First-principles data

With r²SCAN+rVV10, we obtain for Pb3Ti2O7 (space group Cmc21) a B0 of 79 GPa.
Calculations on LaZrSb (space group P4/nmm) with DFT (r2SCAN) (remark: the magnetic order is undecided) yield a maximum local magnetic moment of 0.22 μ_B, a magnetisation μ0M of 0.09 T, an absolute value of the spin polarization at EF of 3 % and an E(lowest non-FM order) − E(FM) of 2.4 meV per magnetic atom.
Calculations on Al15Si8BiSe8 (space group C2) with r²SCANh yield a theoretical band gap of 1.57 eV.
Calculations on the (10-1) surface of Sr2GeS4 (space group P21/m) with DFT (r2SCAN) yield a specific surface energy of 0.32 J/m^2.
Experimentally, In2Ge2O7 (C2/m) has a band gap of 4.43 eV. Calculations on monoclinic In2Ge2O7 with G0W0 with the Bethe-Salpeter equation (from r²SCAN) yield a theoretical G0W0+BSE optical gap of 4.25 eV, a lowest direct excitonic transition energy from G₀W₀ and the Bethe–Salpeter equation of 4.25 eV and a theoretical binding energy of the exciton associated with the optical gap of 0.28 eV.
Calculations on Al40Ni16Ho8C (space group Fmmm) (no spin) with DFT (r2SCAN) yield a calculated density of 5.39 g/cm^3 and a DOS at the Fermi level of 0.302 per eV per atom.
With G0W0 with spin-orbit coupling, we obtain for Ge2P2S6 (space group R-3) a theoretical band gap of 2.24 eV.
Calculations on TaTiLaO6 (space group Pna21) with DFT (r2SCAN) yield an E_form of -3.49 eV/atom.
Calculations on RhAsSe (space group P213) with DFT (r2SCAN) yield a r2SCAN high-frequency relative permittivity of 18.54.
With DFT (r2SCAN), we obtain for the AgLa3N(100) surface (space group Pnma) a specific surface energy of 0.83 J/m^2.
In experiments on BiAgBa (P63/mmc), the volume is 32.17 Å³/atom (293 K, diffraction). Calculations on BiAgBa (space group P63/mmc) with r²SCAN+rVV10 yield a volume of 32.7 Å³ per atom.
Calculations on the (001) surface of Ag8Cd3AuGe4Te12Se4 (space group Cm) with r²SCAN+rVV10 yield a specific surface energy of 0.42 J/m^2.
With DFT (r2SCAN), we obtain for α-BiB3O6 (space group C2) (species: O2) a decomposition energy per O2 released of 5.32 eV per molecule and a weight fraction released as O2 in the first step of 7.1 %.
With r²SCAN+rVV10, we obtain for VWAsP (space group Pmn21) a modulus of elasticity in shear of 109 GPa and a Young's modulus of 268 GPa.
With band alignment in G0W0 (on r²SCAN's bands), we obtain for the Ruddlesden-Popper ZrBa2O4(001) surface (space group I4/mmm) an E_vac − E_CBM (G0W0, most stable face) of -0.06 eV.
Calculations on the HgZr3(110) surface (space group Pm-3n) with DFT (r2SCAN) yield a specific surface energy of 1.98 J/m^2.
With DFT (r2SCAN), we obtain for a neutral Tb vacancy in Tb2Ir2Si (space group C2/c) (remark: 4f moments left out) a ΔM_tot per vacancy of 0.00 μ_B.
Calculations on YCo2GaC (space group Cmcm) with DFT (r2SCAN) yield a net magnetic moment μ of 0.00 μB/atom.
Calculations on ZnBe7Si8As4P12 (space group P1) with hybrid DFT (HSE06) yield a net magnetic moment μ of 0.00 μB/atom.
Calculations on ErAgRb2Cl6 (space group Fm-3m) with r²SCAN+rVV10 yield a modulus of elasticity in shear of 11 GPa and a Young's modulus of 31 GPa.
With DFT (r2SCAN), we obtain for ScBiO2 (space group P63/mmc) a B0 of 131 GPa.
With DFT-PBEsol, we obtain for AlZr4C3 (space group P63/mmc) an E_form of -0.83 eV/atom.
Calculations on the corundum-type Ti2O3(01-12) surface (space group R-3c) with DFT (r2SCAN) yield a r2SCAN-calculated hydrogen adsorption energy ΔE_H of -0.13 eV.
With r²SCAN+U, we obtain for Mo2FeKO8 (space group C2/c) a surface oxygen vacancy formation energy of 3.11 eV.